Computed values

Compound	Space group	Case	Method	Remark	Result	measured
MoW4Ta	P-3m1, #164	-	HSE06 hybrid DFT	-	calculated Eg 0.00 eV	-
PdIrHfSc	F-43m, #216	neutral Hf antisite on the Pd site (Hf_Pd), 32-atom cell, from the pure elements	GGA-PBEsol	-	formation energy E_f 2.54 eV	-
2H β-CuCNS	-	I-for-S substitution (I_S), 1 in 8	HSE06 hybrid DFT	-	calculated widest band gap in the vicinity of the Fermi level 1.762 eV; calculated energy separation between the highest filled and lowest empty states 1.427 eV; total magnetic moment per cell 1 μB; maximum local spin moment 0.470 μB	undoped CuCNS (P63mc): band gap = 3.6 eV
Ba2Sr2Ge2AsSe7	P1	far pair	DFT-LDA	doubtful: it includes the strain energy of another functional's geometry	pair binding energy (negative = bound) -0.813 eV	-
(100)-oriented SnAuAs surface	C2, #5	13.3 Å film	HSE06 hybrid DFT	doubtful: it includes the strain energy of another functional's geometry	surface formation energy 0.53 J m⁻²	-
Ga2CaO4	Fd-3m, #227	neutral Ca vacancy (V_Ca), 28-atom cell	r2SCAN+D3(BJ)	-	total magnetic moment per cell 2 μB; maximum local spin moment 0.476 μB	-
ordered Sn0.25Si0.75	P-4m2, #115	-	r2SCAN meta-GGA	-	a-axis length 4.032 angstrom; c 5.753 angstrom	-
Ba3Zr2TaO9	P-3m1	-	r2SCAN+SOC	-	near-Fermi-level density of states (DOS, window half-width ≈ 0.4 eV) 0.187 states/eV per atom	-
Au8V	I4/mmm, #139	-	HSE06 hybrid DFT	not the ground state	near-Fermi-level density of states (DOS, window half-width ≈ 0.2 eV) 0.329 states/eV per atom; electron spin polarization in an energy window around EF 4.19 %; maximum local spin moment 2.648 μB	-
Co3Cu	R-3m	(11-20) surface, 4.9 Å film	HSE06 hybrid DFT	doubtful: the cells may be in different spin or electronic states, so their differences needn't come from the stated change	magnetic moment per atom 1.52 Bohr magnetons per atom	-
Pt2CoRu5Al8	I4/mmm	-	r2SCAN meta-GGA	-	E_form -0.84 eV atom⁻¹	-
W5V2	-	thin film exposing the (001) face, about 14 Å thick ({310} on the underlying cubic axes), with Cr for the outermost W	r2SCAN meta-GGA	doubtful	work function 3.93 eV	-
Ge3Si	Pmc21	Al substituting for Ge (site 3 of 3), 1 in 24	GGA-PBEsol	-	substitutional energy 0.47 eV	-
Hf2ZrCr2N5	R-3m	neutral Hf-on-Cr antisite, 40-atom cell, from the pure elements	MACE-MPA-0 (machine-learned potential)	-	formation energy E_f -2.75 eV	-
Co2Mo4NbTi5	I4/mmm, #139	-	r2SCAN+rVV10	-	near-Fermi-level density of states (DOS, window half-width ≈ 0.4 eV) 0.899 states/eV per atom; electron spin polarization in an energy window around EF 4.02 %; maximum local spin moment 1.258 μB; mixing energy relative to Ti3Mo2Co and Nb3Mo2Co in the P4/mmm structure -39.10 meV per atom	-
wolframite-type NbGaO4	-	-	r2SCAN meta-GGA	-	mass per unit volume 5.894 g/cc; mean NN distance 1.920 angstrom; a-axis length 4.617 angstrom; unit-cell parameter b 5.581 angstrom; c 4.957 angstrom; lattice angle β of the conventional cell 90.86 °	-